Band gap: calculated and measured

Rh3Te4 (C2/m)
- calculated, HSE06: 0.00 eV
- calculated, PBE: 0.00 eV
- calculated, r²SCAN: 0.00 eV
- calculated, LAK: 0.00 eV
- calculated, PBEsol: 0.00 eV
- measured: 0 eV (Cr3S4 type, metallic, no gap)

Al2O3 (C2/m)
- calculated, r²SCAN: 5.41 eV
- calculated, r²SCAN+U: 5.95 eV
- calculated, HSE06: 6.47 eV
- calculated, GW (G0W0 from r²SCAN): 8.19 eV
- measured: 7.4 eV (θ)

UPdSn (P63mc)
- calculated, r²SCAN: 0.00 eV
- measured: 0 eV (GaGeLi type, a metal, no gap)

Sr2Mg(BO3)2 (C2/m)
- calculated, PBE: 4.61 eV
- calculated, PBEsol: 4.69 eV
- calculated, GW (G0W0 from r²SCAN): 7.88 eV
- calculated, mBJ: 6.48 eV
- calculated, r²SCAN: 5.45 eV
- measured: 7.21 eV (optical gap, single crystal, UV cut-off edge in transmission)

NdCoAsO (P4/nmm)
- calculated, v2-sregTM: 0.00 eV
- calculated, PBEsol: 0.00 eV
- calculated, PBEsol+U: 0.00 eV
- calculated, HSE06: 0.00 eV
- calculated, r²SCAN: 0.00 eV
- measured: 0 eV (metallic, no gap)

stannite Cu2MgSnS4
- calculated, LDA+U: 0.79 eV
- calculated, an optimally tuned hybrid with spin-orbit coupling: 1.62 eV
- calculated, mBJ: 0.78 eV
- calculated, HSE06: 1.51 eV
- calculated, r²SCAN: 0.62 eV
- measured: 1.6 eV

Ru2Ge3 (P-4c2)
- calculated, PBEsol: 0.33 eV
- calculated, mBJ: 0.33 eV
- calculated, LDA: 0.34 eV
- calculated, HSE06: 0.78 eV
- calculated, G0W0 with spin-orbit coupling: 0.80 eV
- measured: 0.34 eV (high-temperature, thermal gap)

CeNi2Si2 (I4/mmm)
- calculated, r²SCAN: 0.00 eV
- calculated, PW91: 0.00 eV
- calculated, PBEsol: 0.00 eV
- calculated, MS2: 0.00 eV
- calculated, PBE: 0.00 eV
- measured: 0 eV (a metal, no gap)

β-CdP2
- calculated, G0W0 from r²SCAN: 2.20 eV
- calculated, HSE06: 2.13 eV
- calculated, r²SCAN+rVV10: 1.61 eV
- measured: 2.02 eV (single crystal, 293 K)
- measured: 2.06 eV (single crystal, 300 K)

B20 CrSi
- calculated, PBE: 0.00 eV
- calculated, LDA: 0.00 eV
- calculated, HSE06: 0.00 eV
- calculated, r²SCAN: 0.00 eV
- calculated, PBEsol: 0.00 eV
- measured: 0 eV (metallic, no gap)

spinel CoNi2S4 (Fd-3m)
- calculated, PBEsol: 0.00 eV
- calculated, r²SCAN: 0.00 eV
- calculated, PBE: 0.00 eV
- calculated, LDA: 0.00 eV
- measured: 0 eV (spinel, metallic, no gap)

Chevrel-phase TlMo6Se8
- calculated, WC: 0.00 eV
- calculated, PBE: 0.00 eV
- calculated, SCAN: 0.00 eV
- calculated, r²SCAN: 0.00 eV
- calculated, PBEsol: 0.00 eV
- measured: 0 eV (Chevrel, PbMo6S8 type, a metal, no gap)